Relaxed structures from a DFT study of interstitial C in PbSe (Fm-3m)

They can include metastable forms and reference structures, such as a clean host or a free molecule. Learned potentials proposed many of the starting structures, and made any amorphous part.

A periodic cell (CPb64Se64, charge +1, atomic moments summing to 0.6 μB), relaxed in r2SCAN+rVV10:
129
Lattice="-12.2813 0 12.2813 0 12.2813 12.2813 -12.2813 12.2813 0" pbc="T T T"
Pb -6.131 6.13 0.003
Se -3.194 3.086 3.085
Pb -0.273 3.065 3.053
Se -6.161 6.147 3.088
Pb -9.229 6.18 3.1
Pb -12.28 9.239 3.073
Se -9.2 9.224 3.068
Pb -6.129 9.191 3.07
Se -12.203 12.347 3.06
Se -6.159 3.077 6.147
Pb -15.335 9.213 6.148
Se -12.261 9.237 6.142
Pb -9.197 9.245 6.148
Se -6.133 9.211 6.143
Pb -18.399 12.28 6.127
Se -15.33 12.29 6.136
Pb -12.254 12.316 6.124
Se -9.183 12.355 6.08
Pb -9.218 3.102 6.19
Pb -6.137 6.146 6.154
Pb -12.291 6.168 6.164
Se -9.214 6.182 6.189
Se -3.074 6.152 6.153
Pb -15.354 15.363 6.174
Se -12.293 15.372 6.184
Pb -9.16 15.34 6.447
Pb -12.272 3.075 9.225
Se -9.192 3.062 9.247
Pb -6.127 3.062 9.189
Pb -15.344 6.141 9.216
Se -12.267 6.142 9.239
Pb -9.205 6.141 9.24
Se -6.138 6.138 9.224
Pb -18.399 9.196 9.207
Se -15.339 9.209 9.217
Pb -12.278 9.213 9.211
Se -9.199 9.214 9.221
Pb -6.119 9.203 9.213
Se -3.058 9.211 9.218
Se -18.404 12.275 9.205
Pb -15.331 12.272 9.202
Se -12.258 12.285 9.208
Pb -9.202 12.254 9.215
Se -6.132 12.28 9.211
Se -15.342 15.35 9.222
Pb -12.304 15.355 9.234
Pb -15.345 18.424 9.216
Se -12.272 18.428 9.234
Se -9.203 15.359 9.35
Se -21.47 12.23 12.23
Pb -18.386 12.245 12.247
Se -18.361 15.337 12.249
Se -12.221 3.061 12.342
Se -15.34 6.133 12.292
Pb -12.271 6.135 12.307
Se -18.409 9.201 12.285
Pb -15.337 9.2 12.277
Se -12.262 9.21 12.288
Pb -9.203 9.218 12.26
Se -6.133 9.204 12.287
Se -15.331 12.274 12.278
Pb -12.273 12.28 12.269
Se -9.191 12.274 12.274
Pb -6.126 12.264 12.267
Se -3.058 12.283 12.286
Pb -0.004 12.268 12.265
Pb -21.434 15.243 12.317
Pb -15.326 15.344 12.291
Se -6.118 15.342 12.293
Pb -3.083 15.348 12.272
Se -12.249 15.357 12.319
Pb -18.417 18.409 12.286
Se -15.344 18.42 12.295
Pb -12.29 18.427 12.295
Se -9.207 18.412 12.328
Pb -15.346 21.485 12.279
Se -12.269 21.492 12.291
Pb -9.204 21.456 12.278
Se -9.197 6.089 12.364
Pb -9.206 15.354 12.365
C -20.935 14.697 14.74
Pb -21.416 12.289 15.239
Pb -9.192 6.466 15.343
Se -18.357 12.246 15.347
Pb -15.325 12.289 15.345
Se -6.115 12.29 15.342
Pb -18.488 15.247 15.259
Pb -15.362 6.177 15.36
Se -12.295 6.181 15.372
Se -15.344 9.221 15.357
Pb -12.31 9.241 15.353
Se -9.202 9.356 15.361
Se -12.25 12.318 15.352
Pb -3.082 12.271 15.351
Pb -9.217 12.369 15.359
Se -15.357 15.35 15.355
Pb -12.327 15.385 15.371
Se -9.246 15.403 15.412
Pb -6.2 15.364 15.363
Se -18.474 18.406 15.359
Pb -15.378 18.421 15.356
Se -12.305 18.463 15.376
Pb -18.388 21.502 15.353
Se -15.342 21.503 15.357
Se -21.896 15.805 15.79
Pb -15.337 9.216 18.431
Se -12.267 9.232 18.427
Pb -18.401 12.276 18.415
Se -15.331 12.294 18.423
Pb -12.274 12.295 18.424
Se -9.195 12.319 18.413
Se -18.458 15.351 18.411
Pb -15.358 15.36 18.42
Pb -24.557 18.431 18.43
Pb -18.435 18.415 18.415
Se -15.356 18.426 18.427
Se -18.41 21.495 18.422
Se -12.293 15.373 18.457
Se -21.494 18.456 18.464
Pb -21.479 21.517 18.461
Pb -12.279 9.212 21.492
Pb -15.341 12.274 21.486
Se -12.265 12.29 21.489
Pb -9.198 12.271 21.456
Pb -18.386 15.346 21.506
Se -15.34 15.35 21.505
Se -18.413 18.415 21.505
Pb -21.486 18.456 21.517
Se -21.48 21.497 21.502

A periodic cell (CPb64Se64, charge +3, atomic moments summing to 0.5 μB), relaxed in r2SCAN+rVV10:
129
Lattice="-12.2813 0 12.2813 0 12.2813 12.2813 -12.2813 12.2813 0" pbc="T T T"
Pb -6.14 6.15 0.037
Pb -9.193 9.195 0.025
Se -6.124 6.136 2.991
Se -9.215 9.22 2.985
Pb -3.074 0.003 3.071
Se -3.068 3.068 3.068
Pb -9.212 6.142 3.094
Pb -6.136 9.22 3.114
Se -12.285 12.285 3.067
Pb -9.223 3.106 6.129
Pb -12.257 6.145 6.136
Se -2.986 6.144 6.13
Pb -6.139 6.151 6.144
Pb -0.034 6.155 6.137
Se -12.365 9.212 6.139
Pb -9.23 9.224 6.12
Pb -3.116 9.226 6.134
Se -15.354 12.275 6.149
Pb -12.306 12.308 6.118
Pb -6.134 12.262 6.142
Se -9.21 12.363 6.137
Pb -15.335 15.341 6.127
Se -12.274 15.367 6.148
Pb -6.154 0.052 6.157
Se -6.136 3.013 6.156
Se -9.162 6.195 6.187
Pb -15.325 9.2 6.155
Se -6.209 9.17 6.205
Pb -9.2 15.323 6.151
Se -9.144 9.176 9.144
Pb -9.194 0.052 9.195
Se -9.202 3.012 9.206
Pb -6.129 3.103 9.227
Se -12.359 6.14 9.216
Pb -3.091 6.143 9.21
Pb -15.311 6.158 9.205
Pb -9.209 6.152 9.208
Se -6.183 6.191 9.17
Se -15.234 9.227 9.219
Pb -12.237 9.22 9.212
Pb -6.121 9.219 9.229
Se -2.988 9.218 9.212
Pb -0.027 9.201 9.19
Pb -15.3 12.335 9.215
Se -12.271 12.277 9.206
Pb -9.213 12.264 9.214
Se -18.416 12.383 9.215
Se -6.14 12.356 9.212
Pb -12.325 15.314 9.209
Se -9.213 15.267 9.214
Pb -6.147 15.321 9.206
Se -15.354 15.365 9.213
Se -12.386 18.418 9.217
Pb -18.157 9.457 9.478
Pb -9.463 18.191 9.464
Pb -9.215 9.221 12.235
Pb -12.279 0.001 12.276
Pb -15.351 3.075 12.283
Se -12.282 3.073 12.282
Pb -12.302 6.13 12.296
Pb -6.14 6.141 12.261
Se -15.356 6.152 12.27
Pb -15.302 9.217 12.328
Se -12.27 9.208 12.266
Se -21.479 12.271 12.274
Pb -18.417 12.333 12.334
Se -15.355 12.282 12.279
Pb -12.292 12.296 12.29
Se -9.206 12.278 12.279
Pb -6.122 12.309 12.311
Se -3.066 12.286 12.286
Pb -21.506 15.334 12.298
Pb -15.34 15.345 12.295
Pb -9.21 15.308 12.325
Se -18.422 15.359 12.281
Se -12.275 15.36 12.276
Se -6.146 15.365 12.283
Se -15.364 18.426 12.263
Pb -12.333 18.429 12.329
Pb -15.324 21.512 12.304
Se -12.265 21.485 12.261
Se -9.219 6.139 12.36
Se -18.411 9.217 12.401
Se -6.134 9.216 12.366
Se -9.218 18.415 12.39
Se -9.223 9.221 15.233
Se -18.408 18.415 15.246
Pb -12.284 3.076 15.349
Pb -15.33 6.129 15.331
Pb -9.208 6.154 15.312
Pb -12.332 9.219 15.297
Pb -6.159 9.2 15.325
Pb -21.514 12.31 15.325
Pb -15.342 12.296 15.34
Pb -9.216 12.332 15.303
Pb -18.424 15.31 15.311
Pb -12.296 15.347 15.336
Pb -6.129 15.335 15.343
Pb -15.301 18.428 15.299
Pb -12.309 21.511 15.325
Se -12.269 6.155 15.353
Se -15.36 9.21 15.36
Se -18.427 12.275 15.361
Se -12.277 12.284 15.357
Se -6.148 12.27 15.367
Se -21.483 15.368 15.361
Se -15.355 15.356 15.357
Se -9.211 15.364 15.355
Se -12.264 18.426 15.362
Se -15.367 21.489 15.362
Pb -9.476 9.46 18.157
Pb -18.169 18.191 18.171
Se -12.399 9.221 18.407
Se -15.346 12.281 18.426
Pb -12.329 12.336 18.416
Se -9.209 12.386 18.419
Se -18.419 15.263 18.423
Pb -15.31 15.313 18.422
Se -12.279 15.364 18.422
Se -15.243 18.419 18.406
Se -21.169 18.755 18.744
Se -18.741 21.196 18.742
C -19.957 19.972 19.958
Se -18.744 18.755 21.171
Se -21.174 21.197 21.173
Pb -15.325 12.31 21.513
Se -12.266 12.275 21.479
Pb -12.295 15.339 21.504
Se -15.351 15.371 21.486

A periodic cell (CPb64Se64, charge +2), relaxed in r2SCAN+rVV10:
129
Lattice="-12.2813 0 12.2813 0 12.2813 12.2813 -12.2813 12.2813 0" pbc="T T T"
Se -11.887 12.285 2.786
Pb -6.137 3.091 3.079
Se -3.063 3.074 3.059
Pb -9.186 6.147 3.096
Se -6.144 6.143 3.069
Pb -3.085 6.144 3.065
Se -9.2 9.214 3.082
Pb -8.895 12.284 3.391
Pb -9.197 3.087 6.147
Se -6.14 3.076 6.139
Pb -3.064 3.074 6.133
Se -9.208 6.143 6.139
Pb -6.126 6.143 6.149
Se -3.071 6.142 6.128
Pb -15.345 9.215 6.135
Se -12.277 9.218 6.101
Se -6.14 9.216 6.139
Pb -3.068 9.191 6.131
Se -12.278 15.352 6.099
Pb -9.207 9.186 6.172
Pb -18.38 12.284 6.181
Se -15.327 12.285 6.164
Pb -12.229 12.286 6.231
Se -9.192 12.285 6.285
Se -12.268 12.286 9.103
Pb -3.157 12.286 9.127
Se -9.218 3.074 9.221
Pb -6.142 3.072 9.213
Se -12.287 6.136 9.177
Pb -9.212 6.143 9.2
Se -6.146 6.143 9.207
Pb -3.086 6.151 9.185
Pb -18.421 9.216 9.213
Se -15.354 9.207 9.203
Pb -12.295 9.185 9.181
Se -9.22 9.213 9.229
Pb -6.145 9.193 9.21
Se -3.073 9.229 9.203
Se -18.386 12.285 9.229
Pb -15.382 12.285 9.179
Se -6.114 12.285 9.226
Se -15.356 15.363 9.202
Pb -12.296 15.385 9.181
Se -9.22 15.355 9.227
Se -12.286 18.435 9.176
Pb -9.219 12.285 9.27
Pb -0.61 12.28 11.677
Se -12.336 3.021 12.229
Pb -12.331 6.112 12.232
Se -12.322 9.196 12.242
Pb -12.329 12.286 12.241
Se -12.323 15.373 12.242
Pb -12.331 18.458 12.231
Se -12.334 21.546 12.231
Pb -9.26 3.176 12.301
Se -15.388 6.138 12.27
Se -9.251 6.111 12.279
Pb -6.159 6.144 12.274
Se -18.463 9.216 12.282
Pb -15.384 9.187 12.263
Pb -9.26 9.209 12.289
Se -6.205 9.204 12.283
Pb -3.156 9.201 12.282
Pb -18.334 12.285 12.328
Se -15.466 12.285 12.293
Se -9.381 12.284 12.32
Pb -6.295 12.285 12.3
Se -18.466 15.352 12.281
Pb -15.385 15.383 12.262
Pb -9.261 15.361 12.287
Se -6.206 15.363 12.282
Pb -3.156 15.369 12.281
Se -15.387 18.433 12.269
Pb -6.159 18.426 12.274
Se -9.251 18.458 12.279
Pb -9.258 21.394 12.304
Se -3.442 12.286 12.401
Se -21.775 12.285 12.68
C -23.533 12.295 13.309
Se -12.246 12.285 15.191
Pb -12.263 3.174 15.306
Se -12.285 6.11 15.312
Se -15.336 9.213 15.339
Pb -12.277 9.21 15.307
Pb -15.295 12.286 15.342
Pb -3.165 12.286 15.347
Se -9.213 15.347 15.35
Pb -18.394 15.386 15.35
Se -15.335 15.357 15.338
Pb -12.278 15.36 15.307
Pb -15.367 18.428 15.346
Se -12.285 18.458 15.312
Pb -12.26 21.396 15.307
Se -15.344 21.497 15.341
Pb -18.393 9.183 15.35
Se -9.214 9.222 15.35
Se -18.282 12.284 15.367
Pb -9.204 12.284 15.365
Se -6.102 12.284 15.386
Se -21.482 15.357 15.364
Pb -21.466 18.421 15.377
Se -18.425 18.425 15.351
Pb -18.417 21.478 15.362
Pb -12.258 12.286 18.274
Pb -12.286 6.144 18.408
Se -12.277 9.205 18.36
Se -15.331 12.285 18.443
Se -18.421 15.353 18.42
Pb -15.349 15.38 18.411
Se -12.277 15.366 18.359
Se -21.489 18.424 18.421
Pb -18.407 18.426 18.43
Se -15.352 18.427 18.41
Pb -12.286 18.427 18.408
Pb -21.478 21.481 18.429
Se -18.421 21.49 18.421
Pb -18.359 12.285 18.485
Se -9.169 12.283 18.467
Pb -21.489 15.384 18.451
Se -12.147 12.287 21.135
Pb -12.274 9.199 21.411
Pb -9.201 12.285 21.402
Pb -12.275 15.372 21.411
Se -15.355 15.342 21.484
Pb -18.427 15.377 21.49
Pb -21.493 18.426 21.481
Se -18.428 18.427 21.488
Pb -15.367 18.42 21.466
Se -21.498 21.495 21.501

A periodic cell (CPb64Se64, charge +4), relaxed in r2SCAN+rVV10:
129
Lattice="-12.2813 0 12.2813 0 12.2813 12.2813 -12.2813 12.2813 0" pbc="T T T"
Pb -0.002 0.004 0
Pb -6.157 6.163 0.083
Pb -9.198 9.203 0.079
Se -6.133 6.145 3.006
Se -9.215 9.218 3.002
Pb -3.075 0.004 3.071
Se -3.07 3.072 3.068
Pb -0.002 3.075 3.071
Pb -9.229 6.131 3.104
Pb -6.127 9.235 3.107
Se -12.283 12.286 3.071
Se -6.132 3.004 6.132
Pb -9.229 3.112 6.125
Pb -12.248 6.129 6.123
Pb -6.14 6.147 6.141
Se -3 6.146 6.131
Se -12.348 9.215 6.136
Pb -9.214 9.224 6.136
Se -15.36 12.276 6.146
Pb -12.316 12.318 6.119
Pb -6.13 12.258 6.127
Se -9.214 12.362 6.136
Pb -15.326 15.331 6.12
Se -12.272 15.363 6.149
Pb -6.161 0.085 6.157
Se -9.156 6.204 6.198
Pb -0.08 6.161 6.154
Pb -15.271 9.2 6.157
Se -6.195 9.171 6.196
Pb -9.198 15.279 6.153
Pb -9.195 0.087 9.192
Se -9.217 3.006 9.216
Pb -6.127 3.112 9.226
Se -12.347 6.143 9.212
Pb -9.21 6.147 9.211
Pb -3.103 6.131 9.226
Pb -15.266 6.162 9.194
Se -6.196 6.205 9.156
Se -15.239 9.222 9.215
Pb -12.243 9.233 9.224
Se -9.155 9.172 9.156
Pb -6.136 9.225 9.214
Se -3 9.218 9.215
Pb -0.078 9.204 9.196
Pb -15.294 12.343 9.208
Se -12.272 12.28 9.206
Pb -9.224 12.258 9.222
Se -18.417 12.401 9.213
Se -6.135 12.363 9.213
Pb -12.337 15.304 9.21
Se -9.215 15.257 9.214
Pb -6.157 15.28 9.195
Se -15.36 15.365 9.206
Se -12.389 18.424 9.214
Pb -18.147 9.49 9.485
Pb -9.48 18.165 9.482
Pb -6.123 6.129 12.249
Pb -9.226 9.233 12.244
Pb -15.356 3.076 12.28
Se -12.284 3.075 12.283
Pb -12.311 6.125 12.31
Se -9.211 6.143 12.35
Se -15.363 6.151 12.266
Pb -15.295 9.216 12.337
Se -12.274 9.207 12.273
Se -6.137 9.216 12.35
Se -21.486 12.277 12.269
Pb -18.424 12.341 12.337
Se -15.356 12.282 12.279
Pb -12.297 12.297 12.294
Se -9.206 12.28 12.272
Pb -6.122 12.319 12.313
Se -3.072 12.287 12.282
Pb -21.515 15.328 12.309
Pb -15.339 15.341 12.294
Pb -9.214 15.304 12.335
Se -18.427 15.359 12.273
Se -12.281 15.358 12.28
Se -6.15 15.366 12.27
Se -15.356 18.43 12.272
Pb -12.336 18.426 12.335
Pb -15.321 21.518 12.312
Se -12.272 21.487 12.272
Se -18.42 9.219 12.392
Se -9.215 18.425 12.392
Se -9.217 9.223 15.241
Se -18.414 18.422 15.242
Pb -15.324 6.125 15.322
Pb -9.195 6.162 15.268
Pb -12.338 9.215 15.294
Pb -6.159 9.201 15.27
Pb -21.515 12.317 15.319
Pb -15.339 12.299 15.336
Pb -9.213 12.342 15.292
Pb -18.424 15.304 15.296
Pb -12.297 15.34 15.336
Pb -6.124 15.331 15.323
Pb -15.297 18.425 15.296
Pb -12.314 21.517 15.32
Se -12.267 6.151 15.362
Se -15.36 9.21 15.36
Se -18.426 12.28 15.356
Se -12.28 12.281 15.356
Se -6.148 12.276 15.359
Se -21.485 15.366 15.362
Se -15.353 15.356 15.352
Se -9.207 15.364 15.359
Se -12.273 18.429 15.357
Se -15.363 21.487 15.362
Pb -9.484 9.491 18.149
Pb -18.152 18.164 18.152
Pb -15.387 9.235 18.407
Se -12.392 9.217 18.418
Se -15.357 12.28 18.425
Pb -12.34 12.34 18.421
Se -9.213 12.403 18.417
Se -18.417 15.255 18.415
Pb -15.298 15.302 18.42
Se -12.275 15.358 18.426
Se -15.241 18.422 18.413
Se -21.134 18.801 18.782
Se -18.78 21.142 18.781
C -19.957 19.974 19.958
Se -18.781 18.801 21.135
Se -21.132 21.145 21.135
Pb -15.32 12.318 21.512
Se -12.269 12.276 21.483
Pb -12.312 15.328 21.512
Se -15.364 15.367 21.483

A periodic cell (CPb64Se64, atomic moments summing to 1.2 μB), relaxed in r2SCAN+rVV10:
129
Lattice="-12.2813 0 12.2813 0 12.2813 12.2813 -12.2813 12.2813 0" pbc="T T T"
Se -3.206 3.087 3.077
Pb -0.263 3.072 3.057
Se -6.155 6.143 3.072
Pb -9.223 6.186 3.091
Se -9.195 9.204 3.065
Pb -6.138 9.189 3.061
Pb -12.266 9.251 3.07
Se -12.231 12.357 3.058
Se -6.156 3.084 6.127
Pb -6.145 6.155 6.134
Se -3.077 6.159 6.145
Pb -15.345 9.227 6.135
Se -12.27 9.244 6.142
Pb -9.204 9.249 6.13
Se -6.136 9.223 6.136
Se -15.335 12.297 6.128
Pb -12.26 12.329 6.114
Se -9.189 12.354 6.1
Pb -9.228 3.111 6.169
Pb -3.079 3.084 6.163
Pb -12.289 6.172 6.154
Se -9.214 6.193 6.177
Se -12.313 15.384 6.189
Pb -9.197 15.357 6.413
Pb -12.268 3.088 9.227
Se -9.197 3.075 9.192
Pb -6.142 3.074 9.175
Pb -15.344 6.149 9.208
Pb -9.206 6.146 9.228
Se -6.135 6.149 9.207
Pb -3.061 6.149 9.208
Se -12.272 6.156 9.232
Se -15.34 9.22 9.208
Pb -12.27 9.224 9.21
Se -9.199 9.223 9.212
Pb -6.131 9.215 9.198
Se -3.061 9.221 9.209
Se -18.403 12.283 9.191
Pb -15.337 12.29 9.19
Se -12.264 12.296 9.201
Pb -9.2 12.278 9.209
Se -6.127 12.287 9.199
Se -15.347 15.361 9.213
Pb -12.304 15.368 9.225
Se -12.275 18.441 9.229
Se -9.206 15.367 9.358
Se -21.468 12.226 12.216
Pb -18.389 12.261 12.229
Se -18.349 15.351 12.214
Pb -12.271 0.009 12.27
Se -12.236 3.076 12.341
Se -15.339 6.145 12.283
Pb -12.261 6.139 12.306
Se -9.193 6.116 12.343
Pb -6.13 6.143 12.272
Se -18.406 9.21 12.273
Pb -15.335 9.211 12.274
Se -12.266 9.222 12.284
Pb -9.202 9.23 12.265
Se -6.129 9.216 12.277
Se -15.328 12.283 12.269
Pb -12.26 12.294 12.271
Se -9.191 12.284 12.269
Pb -6.132 12.282 12.263
Se -3.053 12.288 12.273
Se -6.124 15.35 12.271
Pb -15.321 15.357 12.28
Se -12.263 15.368 12.311
Se -15.341 18.429 12.287
Pb -12.277 18.435 12.29
Se -9.2 18.423 12.316
Pb -15.34 21.494 12.277
Se -12.27 21.503 12.289
Pb -9.2 21.474 12.282
Pb -21.387 15.256 12.352
Pb -9.214 15.365 12.355
C -20.87 14.733 14.723
Pb -21.386 12.37 15.235
Pb -18.498 15.253 15.232
Pb -15.363 6.183 15.349
Pb -9.194 6.432 15.338
Se -15.345 9.227 15.349
Pb -6.117 9.226 15.344
Se -18.348 12.229 15.331
Pb -15.315 12.302 15.339
Se -6.121 12.287 15.338
Pb -3.069 12.279 15.341
Pb -9.212 12.372 15.346
Se -15.329 15.359 15.343
Pb -6.208 15.367 15.348
Se -18.47 18.403 15.341
Pb -15.371 18.426 15.347
Se -15.342 21.504 15.349
Se -12.31 6.205 15.37
Pb -12.302 9.248 15.353
Se -9.205 9.374 15.361
Se -12.256 12.33 15.35
Pb -12.31 15.389 15.369
Se -9.241 15.403 15.391
Se -12.303 18.479 15.37
Se -21.919 15.806 15.789
Pb -12.274 6.158 18.424
Pb -15.345 9.227 18.418
Se -12.275 9.241 18.431
Pb -9.204 9.245 18.449
Pb -18.409 12.291 18.404
Se -15.337 12.3 18.416
Pb -12.28 12.31 18.414
Se -9.199 12.326 18.405
Pb -6.128 12.291 18.396
Se -18.469 15.357 18.386
Pb -15.371 15.364 18.406
Pb -18.445 18.419 18.395
Se -15.362 18.436 18.421
Se -18.414 21.501 18.413
Se -12.307 15.384 18.462
Se -21.497 18.482 18.466
Pb -12.273 9.223 21.492
Pb -15.342 12.292 21.475
Se -12.269 12.3 21.485
Pb -9.199 12.301 21.458
Pb -18.4 15.356 21.488
Se -15.343 15.361 21.491
Se -18.415 18.425 21.487
Pb -21.489 18.463 21.509
Se -21.482 21.506 21.495
Pb -18.41 21.493 21.475
Pb -15.355 15.36 24.542
Pb -18.411 18.416 24.555

A periodic cell (CPb64Se64, charge -1, atomic moments summing to 0.6 μB), relaxed in r2SCAN+rVV10:
129
Lattice="-12.2813 0 12.2813 0 12.2813 12.2813 -12.2813 12.2813 0" pbc="T T T"
Se -3.199 3.06 3.108
Pb -0.196 3.07 3.095
Se -6.095 6.139 3.065
Se -9.185 9.054 3.101
Pb -12.277 9.18 3.096
Pb -9.177 12.035 3.088
Se -12.303 12.226 3.123
Pb -15.354 12.26 3.093
Se -6.144 3.071 6.15
Pb -12.26 6.122 6.145
Se -9.181 6.112 6.138
Pb -6.111 6.144 6.12
Se -3.039 6.138 6.148
Pb -15.33 9.204 6.149
Se -6.114 9.211 6.147
Pb -18.414 12.282 6.146
Pb -9.205 3.048 6.186
Se -12.259 9.194 6.173
Pb -9.187 9.193 6.179
Se -9.199 12.225 6.217
Se -15.337 12.271 6.17
Pb -12.258 12.281 6.167
Pb -15.346 15.348 6.179
Se -12.308 15.333 6.217
Pb -9.178 15.359 6.415
Se -9.17 3.087 9.197
Pb -6.122 3.083 9.19
Pb -15.32 6.142 9.209
Se -12.244 6.141 9.23
Pb -9.173 6.136 9.181
Se -6.098 6.157 9.197
Pb -18.389 9.222 9.21
Se -15.313 9.216 9.226
Pb -12.246 9.216 9.234
Se -9.174 9.22 9.231
Pb -6.103 9.227 9.205
Se -3.029 9.218 9.226
Se -18.393 12.289 9.228
Pb -15.325 12.291 9.234
Se -6.109 12.291 9.229
Se -15.317 15.357 9.236
Pb -15.312 18.426 9.208
Se -12.242 18.426 9.231
Pb -12.235 3.069 9.256
Pb -21.464 12.305 9.259
Se -12.256 12.279 9.256
Pb -9.186 12.265 9.251
Pb -12.273 15.35 9.255
Se -9.177 15.353 9.378
Se -9.152 6.25 12.207
Pb -6.073 6.184 12.245
Se -18.291 15.384 12.216
Pb -15.326 3.079 12.298
Pb -12.251 6.145 12.293
Pb -18.393 6.15 12.278
Se -15.306 6.157 12.291
Pb -21.457 9.215 12.295
Se -18.384 9.232 12.287
Pb -15.316 9.228 12.301
Se -12.244 9.217 12.309
Se -6.097 9.242 12.285
Pb -9.178 9.256 12.314
Pb -24.515 12.304 12.337
Pb -18.394 12.303 12.292
Se -15.316 12.291 12.31
Pb -12.251 12.29 12.32
Se -9.174 12.313 12.333
Pb -6.109 12.313 12.3
Se -3.032 12.295 12.305
Pb -15.295 15.362 12.317
Se -12.215 15.355 12.328
Se -6.081 15.371 12.298
Se -15.292 18.446 12.282
Pb -12.224 18.423 12.304
Se -9.157 18.451 12.289
Pb -15.31 21.51 12.3
Se -12.237 21.5 12.306
Se -12.197 3.083 12.359
Se -21.451 12.341 12.368
Pb -9.182 15.356 12.385
Pb -21.371 15.495 12.428
C -20.87 15.989 14.712
Pb -18.585 15.452 15.205
Pb -21.405 18.265 15.197
Se -18.313 18.493 15.329
Pb -15.333 6.139 15.359
Se -12.226 6.091 15.361
Pb -18.388 9.208 15.355
Se -15.318 9.212 15.366
Pb -12.239 9.185 15.376
Pb -6.138 9.231 15.357
Se -9.179 9.274 15.357
Se -12.288 12.241 15.396
Se -18.445 12.274 15.356
Pb -15.357 12.306 15.373
Pb -9.206 12.254 15.398
Se -6.141 12.284 15.371
Pb -12.289 15.33 15.395
Se -9.209 15.323 15.408
Pb -6.183 15.345 15.362
Se -15.264 15.358 15.359
Pb -9.191 18.346 15.357
Pb -15.309 18.394 15.357
Se -12.224 18.4 15.373
Se -15.324 21.49 15.367
Se -21.911 14.883 15.827
Pb -15.328 9.206 18.428
Se -12.251 9.191 18.447
Pb -18.431 12.304 18.412
Se -15.342 12.278 18.445
Pb -15.357 15.349 18.41
Se -18.451 15.36 18.439
Pb -24.519 18.387 18.416
Se -21.457 18.363 18.416
Pb -18.405 18.413 18.396
Se -15.325 18.414 18.432
Pb -21.469 21.464 18.416
Se -18.399 21.486 18.433
Se -9.2 12.241 18.485
Pb -12.269 12.27 18.456
Se -12.295 15.334 18.487
Pb -15.323 12.294 21.514
Se -12.246 12.282 21.54
Pb -18.376 15.364 21.496
Se -15.311 15.359 21.511
Pb -21.455 18.437 21.496
Se -18.384 18.434 21.486
Pb -24.522 21.495 21.515
Se -21.454 21.502 21.512

A periodic cell (CPb64Se64, charge +2), relaxed in r2SCAN+rVV10:
129
Lattice="-12.2813 0 12.2813 0 12.2813 12.2813 -12.2813 12.2813 0" pbc="T T T"
Pb -6.282 9.208 2.929
Se -3.084 3.056 3.044
Pb -0.024 3.061 3.04
Se -9.228 9.214 3.04
Se -6.143 6.169 3.065
Se -12.304 12.28 3.066
Se -6.162 3.059 6.123
Se -9.213 6.139 6.13
Se -12.447 9.226 6.115
Pb -9.365 9.22 6.127
Pb -12.328 12.294 6.123
Se -9.24 12.3 6.125
Se -15.373 12.433 6.124
Pb -6.286 12.41 6.13
Pb -15.365 15.318 6.128
Se -12.32 15.345 6.127
Pb -12.199 18.331 6.141
Pb -6.205 6.176 6.151
Se -6.467 9.125 6.221
Se -2.956 6.7 6.256
C -2.47 8.602 6.742
Se -2.962 9.088 8.638
Se -15.381 9.229 9.049
Pb -12.281 3.075 9.209
Se -9.224 3.076 9.197
Pb -6.17 3.062 9.182
Pb -9.221 6.134 9.208
Se -6.147 6.14 9.204
Se -12.297 6.153 9.192
Pb -12.288 9.215 9.206
Se -9.216 9.215 9.203
Pb -6.198 9.189 9.161
Se -18.432 12.279 9.186
Pb -15.372 12.296 9.17
Se -12.299 12.27 9.193
Pb -9.222 12.286 9.216
Se -6.15 12.281 9.168
Se -15.362 15.347 9.166
Pb -12.271 15.341 9.222
Se -9.222 15.354 9.193
Pb -6.155 15.352 9.209
Se -12.278 18.414 9.215
Pb -9.207 18.403 9.222
Pb -15.349 18.332 9.29
Pb -12.201 21.483 9.293
Pb -15.365 9.22 12.134
Pb -12.301 0.02 12.278
Se -12.293 3.077 12.266
Pb -9.223 3.073 12.267
Se -15.357 6.141 12.277
Pb -12.28 6.133 12.27
Se -9.22 6.145 12.269
Pb -6.164 6.155 12.278
Se -18.446 9.218 12.266
Se -12.286 9.213 12.281
Pb -9.209 9.22 12.279
Se -6.155 9.218 12.287
Se -21.51 12.284 12.26
Pb -18.465 12.315 12.255
Se -15.365 12.299 12.256
Pb -12.274 12.287 12.273
Se -9.218 12.287 12.269
Pb -6.153 12.285 12.251
Se -3.082 12.29 12.274
Pb -9.217 15.348 12.273
Pb -3.084 15.349 12.27
Se -18.431 15.362 12.256
Pb -15.365 15.363 12.255
Se -12.295 15.357 12.267
Se -6.151 15.352 12.265
Se -15.357 18.443 12.279
Pb -12.268 18.401 12.284
Se -9.219 18.428 12.271
Pb -6.151 18.408 12.27
Pb -15.353 21.488 12.304
Se -12.31 21.493 12.28
Se -15.266 9.12 15.034
Pb -15.356 12.407 15.209
Se -15.361 21.493 15.192
Se -12.283 6.14 15.342
Pb -15.34 6.176 15.289
Pb -9.208 6.152 15.324
Pb -12.33 9.189 15.301
Se -9.201 9.214 15.334
Pb -6.197 9.228 15.294
Pb -21.517 12.314 15.307
Se -18.448 12.302 15.322
Se -12.32 12.28 15.344
Pb -9.234 12.287 15.333
Se -6.165 12.297 15.322
Pb -3.097 12.332 15.284
Pb -12.277 15.35 15.333
Se -21.512 15.361 15.338
Pb -18.465 15.365 15.305
Se -15.364 15.357 15.312
Se -9.221 15.355 15.337
Pb -6.157 15.366 15.331
Se -18.423 18.433 15.35
Pb -15.367 18.446 15.322
Pb -9.218 18.407 15.339
Pb -12.321 21.5 15.331
Se -12.292 18.429 15.354
Pb -16.103 9.935 17.673
Pb -12.339 12.33 18.433
Se -9.217 12.288 18.407
Pb -6.208 12.332 18.387
Se -12.296 15.341 18.407
Pb -9.218 15.349 18.403
Pb -21.514 15.364 18.403
Se -18.455 15.361 18.404
Pb -15.372 15.486 18.396
Se -21.49 18.444 18.412
Pb -18.45 18.449 18.406
Pb -12.298 18.426 18.41
Se -15.372 18.565 18.4
Pb -21.472 21.49 18.419
Se -18.584 21.499 18.41
Pb -15.396 21.524 18.382
Se -12.856 9.089 18.535
Se -15.282 12.579 18.488
Pb -15.341 12.335 21.433
Se -12.288 12.285 21.484
Pb -9.214 12.301 21.469
Se -15.364 15.348 21.47
Se -18.415 18.43 21.476
Pb -15.36 18.429 21.474
Se -21.5 21.496 21.458
Pb -18.446 21.502 21.455
Pb -21.509 21.502 24.544
